First-principles data

Sr2HfTiO6 (space group P4/mmm), +2.4% uniaxial strain along [001] by PBEsol => length of lattice vector a 5.615 Å, c 4.115 Å, crystal density 6.369 g/cm3, mean distance to the closest neighbouring atom 2.142 Å, minimum first-shell coordination distance d_min of O 1.931 Å, longest O–X distance (X = first-shell neighbor) 2.058 Å
WS2 (space group P63/mmc), +3% shear strain between [11-20] and [0001] by GFN1-xTB (tight binding) (remark: doubtful) => CBM effective mass 0.86 m_0
HfPtSe4 (space group C2/m), (100)-plane biaxial strain: +1.2% by PBE+D3(BJ) => length of lattice vector a 13.10 Å, unit cell dimension b 3.759 Å, c 6.201 Å, crystal density 8.302 g/cm3, mean distance to the closest neighbouring atom 2.580 Å, minimum first-shell coordination distance d_min of Se 2.559 Å
alpha-trisilicon tetranitride by r²SCAN => reciprocal of the direction-averaged inverse hole effective mass 1.387 m_0
manganese diboride (MnB2) (space group P6/mmm), (11-20)-plane biaxial strain: -1.2% by PBE (remark: not the ground state) => strain perpendicular to the (11-20) plane 0.572 %
WGeC2 (space group P3m1) by PBE => electronic density of states near the Fermi level (within about 0.4 eV) 0.335 states/eV per atom
AlNbAs2Br2, nanosheet, +0.8% in-plane biaxial strain by MACE-MPA-0+D3(BJ) (machine-learned potential) => strain energy 0.456 meV atom⁻¹, mean in-plane 2D stress (positive = tensile) 0.227 N/m
Ta2CN (space group P-6m2), +2.4% uniaxial strain parallel to [0001] by PBE => mean ε_trans -0.365 %
hcp nickel, hexagonal close-packed starting structure by EAM (force field) => E − E_fcc 20.44 meV atom⁻¹
TaHfC2 (space group P-3m1) by PET-OMAD-S (machine-learned potential) => G_H 148.8 GPa, Young's modulus (Voigt–Reuss–Hill average) 373.2 GPa, C11 446.6 GPa, C12 104.6 GPa, C13 154.8 GPa, C33 586.3 GPa; vs measured: TaHfC2 (alloy, Fm-3m): Young's modulus 523.8 GPa
Pd2AuAg (space group Pmm2) by EAM (force field) => G_H 39.51 GPa, Young's modulus (Voigt–Reuss–Hill average) 109.7 GPa, VRH Poisson's ratio 0.388, speed of sound (longitudinal, polycrystalline) 3.983 km s⁻¹, transverse acoustic velocity v_T in polycrystalline form 1.704 km s⁻¹, Debye characteristic temperature from elastic data 228.5 K
In3Ga2AlAs6 (space group P3m1) by r²SCAN => transverse acoustic velocity v_T in polycrystalline form 2.585 km s⁻¹, Debye characteristic temperature from elastic data 290.5 K